Simulation summary

formula, symmetry, theory, result, observed
V5S8, C2/m, r²SCAN, maximum on-site magnetic moment 1.77 μB; magnetisation μ0M 0.00 T; magnetic energy difference ΔE = E_other − EFM (lowest-energy other order) -3 meV per magnetic atom, "ordered moment 1.5 μB (for V, neutron diffraction)"
Al3B, R-3m, r²SCAN, formation energy from the elements 0.2 eV/atom, -
CaMo3P, "P-3m1, trigonal", "PET-MAD, harmonic, on a structure that the potential relaxed and DFT didn't", "minimum optical mode frequency at Γ from a machine-learning force field (MLFF, imaginary modes negative) 13 cm⁻¹; highest Γ-point phonon frequency without LO-TO splitting (machine-learning potential) 371 cm⁻¹; lowest phonon frequency at cell-doubling wavevectors from a machine-learning potential (negative if imaginary) 4 cm⁻¹; wavenumber of the largest imaginary mode from a machine-learned force field (written as negative, 0 if absent) 0 cm⁻¹; maximum phonon frequency (machine-learning potential) 371 cm⁻¹; average phonon frequency from a machine-learning interatomic potential 179 cm⁻¹", -
TlF2, R-3m, r²SCAN, formation energy from the elements -2.0 eV/atom, -
YNiHfN3, "C2/m, monoclinic", r²SCAN, crystal density 8.86 g/cm^3; E_compound − E_competing phases 35 meV per atom; E_coh 6.28 eV/atom; DOS(EF) 0.08 per eV per atom, -
C14H6N6Se, "P1, triclinic", "G0W0@r2SCAN, before the exciton", theoretical fundamental gap from G0W0 without electron–hole interaction 1.67 eV, -
V2RuRhAs2, "P-4m2, tetragonal", r²SCAN, crystal density 7.91 g/cm^3; E_compound − E_competing phases 67 meV per atom; E_coh 4.94 eV/atom; DOS(EF) 0.48 per eV per atom, -
Be4P2Te, "I-4m2, tetragonal", HSE, theoretical minimum direct band gap 1.69 eV, -